Calculated properties

Calculations on cubic Hf2NbPt in Fm-3m with MACE-MPA-0 (machine-learned potential) (remark: without LO-TO splitting) yield a highest Γ-point phonon frequency of 173 cm-1.
Calculations on Sb2Te3 in P21/m with LDA yield a formation energy per atom of -0.06 eV atom⁻¹. As measured, Sb2Te3 (R-3m) has a formation enthalpy of -59.05 kJ/mol, or -0.1224 eV/atom (powder, 298 K, EMF with glycerol electrolyte).
Calculations on rhombohedral Cs2SnHgCl6 in R-3 with r2SCAN yield a formation energy per atom of -1.54 eV atom⁻¹.
With PBEsol, we obtain for rhombohedral NbAgCo3Ni in R3m ((0001) in-plane biaxial strain of -0.75%) a total magnetic moment per atom of 0.39 μ_B/atom.
Calculations on Ca4Ir2Pt2C3N in Fmmm with PBEsol (remark: without LO-TO splitting) yield a highest Γ-point phonon frequency of 994 cm-1.
With PBEsol, we obtain for YAgNiB2C in I-4m2 a compression modulus of 171 GPa.
With MACE-MPA-0 (machine-learned potential), we obtain for HfTiNbSn in P4mm a formation energy per atom of -0.27 eV atom⁻¹.
Calculations on tetragonal CuBS2 in I-42d ((110) in-plane biaxial strain of +1%) with MS-PBEl yield an atomic volume of 14.3 Å³ per atom.
Calculations on orthorhombic tungsten dichloride dioxide in Cmcm with r²SCAN+rVV10 yield a ρ of 4.616 g/cc, a mean nearest-neighbour (NN) spacing of 1.974 Å, an a-axis lattice constant of 5.420 Å, a b-axis lattice constant of 5.451 Å, a c-axis lattice parameter of 13.97 Å and a mean first-shell distance at the Cl site of 2.294 Å. Experiment gives WO2Cl2 (orthorhombic) a density of 4.67 g/cm³ (298 K).
Calculations on orthorhombic WAlSe3S in Amm2 with PBEsol yield an atomic volume of 21.1 Å³ per atom.
With PBEsol, we obtain for orthorhombic Ba2CaO3 in Immm an elastic-constant Debye temperature TD of 350.9 K.
Calculations on triclinic MgSc2SeS2Te in P1 with SevenNet-0 (machine-learned potential) yield an atomic volume of 30.0 Å³ per atom.